According to MACE-MPA-0 (machine-learned potential), MnP-type NiSi (under biaxial strain of +1% in the (001) plane) has a strain-induced change in total energy of 1.850 meV/atom and a mean in-plane normal stress in the tension-positive convention of 2.411 GPa. According to PBEsol, a 2D slab of Br$_2$CoPd$_5$ (cell parameters taken from CoPd$_5$I$_2$) has a net magnetization of 0.51 μ_B/atom. According to PBE+D3(BJ), WMoS3Se (P3m1) (+1.2% biaxial strain in the (0001) plane) has an electron band mass of 0.58 mₑ. According to PBE+D3(BJ), C$_7$PbSi$_4$ (P-6, No. 174) (-1.5% strain applied along the [1-100] axis) has a mean atomic volume of 13.4 Å³ per atom. According to LDA, GaIn$_4$Sb$_5$ (Imm2, No. 44) has an E$_f$ of -0.11 eV atom⁻¹. At the B3LYP level, AuF$_4$Ga (Cmmm, No. 65) shows a theoretical minimum direct band gap of 2.370 eV. According to PBEsol, In2GaAlN4 (Pc, no. 7) ((001)-plane biaxial strain: +1.6%, cell clamped out of plane) has a strain-induced change in total energy of 7.437 meV/atom and a mean in-plane normal stress in the tension-positive convention of 6.052 GPa. At the r2SCAN level, As (Pm-3m) shows a Poisson's ratio (Voigt–Reuss–Hill average) of 0.282, a polycrystalline longitudinal elastic wave velocity v$_l$ of 4.942 km/s, an aggregate shear-wave velocity V$_S$ of 2.724 km/s and a Debye temperature (elastic) of 334.0 K. Measurements on As (rhombohedral, R-3m) find a Debye temperature of 290 K (calorimetric, from specific heat between θ/2 and θ). According to PBE, Y4CdAs4S (R3m) (+2% uniaxial strain along [0001], other dimensions held) has a mean nearest-neighbour distance of 2.735 Å, a shortest Cd–neighbor distance in the first coordination shell of 2.634 Å and a longest Cd bond length in the first coordination shell of 2.771 Å. According to HSE06@PBE, MgZn2O3 (P3m1) (P3m1 order with 33% unlike pairs) has a theoretical energy gap of 2.98 eV. In the lab, MgZn2O3 (alloy, P63mc) shows a band gap of 3.99 eV (film, optical transmission). According to r2SCAN, In4P2AsSb (Pm) (+1.5% uniaxial strain along [001], other dimensions held) has a strain-induced change in total energy of 2.077 meV/atom and a uniaxial stress σ (positive in tension) of 1.529 GPa. According to PET-OMat-S (machine-learned potential), Co$_2$HfSc (Pm-3m, No. 221) has a bulk elastic modulus of 125 GPa. According to HSE06@PBE, LaO$_6$RbSrW (F-43m, No. 216) has a theoretical energy gap of 4.24 eV. According to PBE, Nb4W3Mo (Pm) (-3% biaxial strain in the (001) plane) has a theoretical energy gap of 0.00 eV. According to HSE06@PBE, CdMg$_3$Te$_6$Zn$_2$ (Pm, No. 6) has a theoretical minimum direct band gap of 1.918 eV. According to EAM (force field), CoCuPt (I4mm, No. 107) (remark: without LO-TO splitting) has a top zone-centre optical mode of 260 1/cm. According to MACE-MPA-0 (machine-learned potential), GeHf$_2$O$_8$Ta (Pmm2, No. 25) (under 1.5 GPa pressure) has a mean atomic volume of 10.9 Å³ per atom. At the SevenNet-0 (machine-learned potential) level, GaLuO$_3$ (Cm, No. 8) shows a mean atomic volume of 16.9 Å³ per atom. At the LDA level, MoO$_9$W$_2$ (Cmmm, No. 65) shows a theoretical energy gap of 0.25 eV. At the LDA level, BaNi2GeSi (I4mm) shows an electronic density of states near the Fermi level (within about 0.2 eV) of 0.609 states/eV per atom. According to PBE, CdF$_4$Sn (R-3m, No. 166) has a Debye temperature (elastic) of 259.6 K. According to PBEsol, Sr2HfTiO6 (Amm2) (-3% uniaxial strain along [010]) has a strain-induced change in total energy of 9.148 meV/atom and a uniaxial stress σ (positive in tension) of -7.422 GPa. According to r2SCAN, LaLuO$_3$ (P-3m1, No. 164) (remark: doubtful: it includes the strain energy of another functional's geometry) has an E$_f$ of -3.79 eV atom⁻¹. At the PBE+U level, perovskite F$_3$MnRb (Pm-3m, No. 221) (under biaxial strain of -3% in the (001) plane) shows a largest atomic spin magnetic moment of 4.608 Bohr magnetons. At the PBEsol level, Ga5AlN5Sb (P3m1) (remark: without LO-TO splitting) shows a top zone-centre optical mode of 760 1/cm. According to SevenNet-l3i5 (machine-learned potential), Ge$_3$Si$_5$ (Amm2, No. 38) (-0.8% strain applied along the [010] axis) has a mean atomic volume of 21.5 Å³ per atom. At the PBE+D3(BJ) level, S$_2$Si (P2$_1$/c, No. 14) (+1.5% biaxial strain parallel to (100), zero out-of-plane strain) (remark: without LO-TO splitting) shows a top zone-centre optical mode of 588 1/cm. In the lab, unstrained S2Si (bulk chain structure of edge-sharing tetrahedra, Ibam) shows a highest zone-centre phonon of 630 cm⁻¹ (Raman). According to LDA, AlIn$_5$PSb$_5$ (Cm, No. 8) (-1% strain applied along the [100] axis) has a mean atomic volume of 31.1 Å³ per atom. According to PBE+D3, Al$_2$MgO$_6$Sn (P-3m1, No. 164) (under biaxial strain of -1% in the (0001) plane) (remark: doubtful: the gap is so narrow that the bands may be crossed or inverted) has a theoretical minimum direct band gap of 0.142 eV. At the PBE level, Ag2TeO3 (Pma2) (remark: doubtful: it includes the strain energy of another functional's geometry) shows an E$_f$ of -0.40 eV atom⁻¹. According to HSEsol, GaB3N2As2 (Pmm2) has a theoretical energy gap of 0.87 eV. According to MEAM (force field), wurtzite AlN (under biaxial strain of -1% in the (0001) plane) has a mean atomic volume of 10.3 Å³ per atom. In the lab, unstrained AlN (P63mc) shows a volume of 10.43 Å³/atom (diffraction).